WMo3Ru12 in Pmm2, -2% uniaxial strain along [001] | PET-OMat-S (machine-learned potential) | cell volume per atom: 14 Å3/atom
InGaNAs in P3m1 | PET-OMat-S (machine-learned potential) | cell volume per atom: 20 Å3/atom
Ba2O6TaTi in P4/mmm, pressurized to 12 GPa | DFT-PBEsol | cell volume per atom: 12 Å3/atom
spinel Sn3N4 in Fd-3m | DFT-PBE | cell volume per atom: 14 Å3/atom
BC2CoMo3 in Cmcm | DFT-PBE | cell volume per atom: 10 Å3/atom
CNNbTa in R3m, +2% (10-10) biaxial strain | DFT-PBE | cell volume per atom: 11 Å3/atom
Bi2Na2SSe3 in Imm2 | PET-MAD-S 1.6 (machine-learned potential) | cell volume per atom: 26 Å3/atom
As4Cu6K3Na3 in Cm, -0.75% (001) biaxial strain | DFT-PBEsol | cell volume per atom: 21 Å3/atom
Tl2SiF6 (thallium hexafluorosilicate) in Fm-3m, -3% (111) biaxial strain | PET-OMAD-S (machine-learned potential) | cell volume per atom: 16 Å3/atom
hcp Ni in P63/mmc, +1.6% uniaxial strain along [1-100] | DFT-PBEsol | cell volume per atom: 10 Å3/atom [lab value: unstrained Ni (Fm-3m): volume = 10.94 Å³/atom (293 K, diffraction)]
IInLiP in R3m | PET-OMat-S (machine-learned potential) | cell volume per atom: 27 Å3/atom
BaSb2W in I4/mmm | MACE-MPA-0 (machine-learned potential) | cell volume per atom: 29 Å3/atom
Mg4SeTe3 in P3m1, -1% biaxial strain in the (0001) plane | DFT (LDA) | cell volume per atom: 30 Å3/atom
Pb4S3Te in P-1 | DFT (LDA) | cell volume per atom: 27 Å3/atom
NbO5W in I4mm, pressurized to 8 GPa | DFT-PBE | cell volume per atom: 18 Å3/atom
Pb3Ru4Si in R3 | DFT-PBEsol | cell volume per atom: 17 Å3/atom